Computed values

Q: What does GGA-PBEsol give for Ba2SrSO6 in Fm-3m?
A: The energy of formation is -2.33 eV per atom.

Q: What does MACE-MPA-0 (machine-learned potential) give for ScGaN2 in Pna2_1?
A: The volume is 13.0 Å³ per atom.

Q: What does r²SCAN give for Sc4HfGeSi2O14 in Cm?
A: The mean distance from the Sc site to its 6 nearest neighbours is 2.150 Å.

Task: estimate the SevenNet-0 (machine-learned potential) result for AuCuSn8 in C222 (uniaxial strain ∥ [010]: +0.8%).
Answer: energy relative to the unstrained cell 0.136 meV/atom and uniaxial stress, positive in tension 0.231 GPa

Task: estimate the HSE06+D3(BJ) result for SnO in Pmn21.
Answer: calculated smallest direct gap 2.610 eV
When SnO (P4/nmm) is measured, the smallest direct gap is 2.5 eV.

Q: What does LDA+U give for double perovskite Ba2FeMoO6 (uniaxial strain ∥ [111]: +0.75%)?
A: The net moment is 0.40 μB per atom.
In experiments on unstrained Ba2FeMoO6 (Fm-3m), the saturation moment per atom is 0.37 μB (polycrystal, 8 K, SQUID magnetometry).

Task: estimate the PET-OMat-S (machine-learned potential) result for Sr2ZrTiO6 in I4/m (biaxially strained by +3% in the (110) plane).
Answer: energy relative to the unstrained cell 23.31 meV/atom and mean in-plane stress, positive in tension 8.939 GPa

Q: What does GGA-PBEsol give for Ag2PbP2O7 in P-1 (uniaxial strain ∥ [100]: -3%) (remark: doubtful)?
A: The hole mass (harmonic mean over directions) is 2.840 m_e.